Measurements on undoped B (phase not stated) find a band gap of 1.55 eV (298 K). At the DFT-LDA level, a substitutional S atom (S_B) (7-fold site) in alpha-boron (space group R-3m) (substitution level 1/48) shows a calculated max. energy gap near EF of 1.006 eV and a calculated E_LUMO − E_HOMO of 0.000 eV.
According to r2SCAN+SOC, the (100) surface of HfTiSi (space group P4/nmm) (11.2 Å film) has a surface energy σ of 2.41 J m-2.
At the DFT (PBEsol) level, Hg substituting for Ga (site 2 of 2) in Ga2Al3BN6 (space group R3) (1 in 8) shows a ΔE_sub of 4.96 eV.
Measurements on HfO2 (P21/c) find a volume of 11.53 Å³/atom (diffraction). According to DFT (PBEsol), HfO2 (space group P42/nmc) has a volume per atom of 10.9 Å³/atom.
At the DFT (PBEsol) level, a neutral C vacancy (V_C) (next to 1 Hf and 5 Nb) in HfNb5C4 (space group P-1) (supercell size: 30 atoms) (remark: doubtful: it relaxed to a cell whose proportions differ from the given one's by over 8%) shows a D(E) averaged from about 0.4 eV below to about 0.4 eV above EF of 0.541 states/eV per atom.
At the r2SCAN meta-GGA level, Sr3PdCu (space group P21/m) shows a smallest interatomic separation of 2.582 angstrom.
In the lab, bulk TaNi2Al (Heusler, Fm-3m) shows a band gap of 0 eV (a metal, no gap). According to HSEsol+SOC, the TaNi2Al (110) surface (space group Fm-3m) (12.6-Å-thick slab) has a calculated Eg of 0.00 eV.
When LiBi (P4/mmm) is measured, the band gap is 0 eV (a metal, no gap). According to DFT (PBEsol), CuAu-type LiBi has a calculated Eg of 0.00 eV.
According to r2SCAN+SOC, the (001) surface of NbCuTe2 (space group P21/m) (20.6 Å film) has a work function φ of 4.20 eV.
According to r2SCAN+rVV10, the Sr2NiCu (10-10) surface (space group P63/mmc) (10.8-Å-thick slab) has a surface energy σ of 0.91 J m-2.
According to HSE06 hybrid DFT, Pd5Sn (space group C2/m) has a calculated Eg of 0.00 eV.
According to r2SCAN+SOC, P substituting for C (next to 2 Hf and 4 V) in Hf2VC3 (space group I4/mmm) (1 in 15) has a D(E) averaged from about 0.4 eV below to about 0.4 eV above EF of 0.304 states/eV per atom.